Computed values

Crystal & Symmetry & Case & Functional & Remark & Computed minimum direct energy gap [eV] & measured \\
\hline
monoclinic ordered In2Hf0.5Zr0.5SiO7 & Cm & using the Y4HfZrSi2O14 cell parameters & PBEsol & - & 2.586 & - \\
orthorhombic cadmium(II) chloride & Pnnm & - & r2SCAN & - & 3.395 & CdCl2 (R-3m): band gap 6.4 eV (single crystal, near-normal-incidence reflectance) \\
YSc2InN4 & P2/m & +2.4% biaxial strain in the (001) plane & PBEsol & - & 0.654 & - \\
hexagonal aluminum nitride & P63/mmc & - & HSE06@PBE & - & 6.839 & AlN (F-43m): smallest direct gap 5.93 eV (film, spectroscopic ellipsometry) \\
trigonal B3PSb2 & P3m1 & under biaxial strain of +2% in the (0001) plane, other dimensions fixed & HSE06+D3(BJ) & - & 1.371 & - \\
Al3InGa2N6 & P3m1 & on the lattice of Sc3InGa2N6 & AM05 & - & 0.875 & - \\
orthorhombic ordered AlP0.25As0.5Sb0.25 & Pmm2 & +0.8% strain applied along the [100] axis & PBE & - & 0.891 & - \\
wurtzite indium(III) nitride & P63mc & - & HSE03 & - & 0.536 & band gap 0.7 eV (approximate) \\
rhombohedral GaAlO3 & R3c & - & GW (G0W0 from PBE) & - & 6.287 & GaAlO3 (alloy, R-3c): band gap 6.45 eV (film, XPS energy-loss onset) \\
monoclinic ordered Hf0.25Ti0.75O2 & Cm & +1.2% (001) biaxial strain & HSE06 & - & 4.037 & - \\
monoclinic SnSSe & Cm & under biaxial strain of +2% in the (001) plane, other dimensions fixed & PBE+D3(BJ) & - & 0.756 & - \\
phenacite-type germanium(IV) nitride & - & - & HSE06@PBE & - & 3.298 & - \\
CsCNS & Pnma & +0.5% biaxial strain in the (001) plane & r2SCAN & - & 4.631 & - \\
orthorhombic ordered In0.75Ga0.25P0.25As0.75 & Pmm2 & - & PBE0 & doubtful: the run may have ended in a false, metastable or unconverged electronic or spin state & 0.340 & - \\
CsKFCl & P4/mmm & on the lattice of CsRbFCl & HSE06@PBE & - & 6.152 & - \\
orthorhombic IrHf2NbO8 & Cmm2 & +2.4% uniaxial deformation along [100], cell otherwise fixed & MS2 & - & 0.906 & - \\
cubic zirconium dioxide & Fm-3m & pressurized to 9 GPa & PBE0 & - & 6.348 & ZrO2 (monoclinic, P21/c) at ambient pressure: smallest direct gap 5.3 eV (electron energy loss spectroscopy) \\
orthorhombic bismuth(III) sulfide & Pnma & +1% strain applied along the [010] axis & LDA & - & 1.130 & Bi2S3 (Pnma): smallest direct gap 1.7 eV (electrodeposited film) \\
GaAlSb2 & Cm & +2.4% biaxial strain in the (001) plane & HSE06@PBE & - & 0.606 & - \\
tetragonal RbInH4 & I-4m2 & - & HSE06@PBE & - & 4.400 & - \\
tetragonal tungsten(VI) oxide & P4/nmm & +3% uniaxial deformation along [110], cell otherwise fixed & GW (G0W0 from PBE) & - & 0.996 & unstrained WO3 (P21/c): smallest direct gap 3.5 eV (direct optical gap, photoelectrochemical) \\
monoclinic SrC2N2Se2 & C2/c & - & HSE06@PBE & - & 4.421 & - \\
monoclinic Sn3S4Se2 & Cm & -0.75% (001) biaxial strain & HSE06@PBE & - & 1.699 & - \\
tetragonal ordered BaZr0.5Ti0.5O3 & P4/mmm & - & HSEsol & - & 3.256 & - \\
rhombohedral Sc2Ni2SnTe & R3m & pressurized to 6 GPa & GW (G0W0 from PBE) & - & 1.212 & - \\
ordered MoSe1.75S0.25 & - & atomically thin sheet, strained +2% along both in-plane axes & PW91 & - & 1.379 & - \\
tetragonal ordered In0.125Ga0.75Sc0.125N & P-42m & using the InGa6AlN8 cell parameters & PBE & - & 1.745 & - \\
tetragonal PbAl2ZrO6 & P4/mmm & - & PW91 & - & 2.599 & - \\
trigonal ordered W0.5Mo0.5SSe & P3m1 & -1.2% (0001) biaxial strain & HSE06@PBE & - & 2.268 & W0.5Mo0.5SSe (alloy, P63/mmc): optical gap 1.74 eV (nanostructure, UV-Vis absorbance) \\
orthorhombic HfMoO5 & Pmn21 & +2.4% strain applied along the [010] axis & HSE06@PBE & - & 2.356 & - \\
trigonal ordered Ge1.5Si1.5N4 & P31c & - & r2SCAN & - & 4.193 & - \\
tetragonal Al3As2Sb & I-4m2 & +2% (001) biaxial strain & B3LYP & - & 2.252 & - \\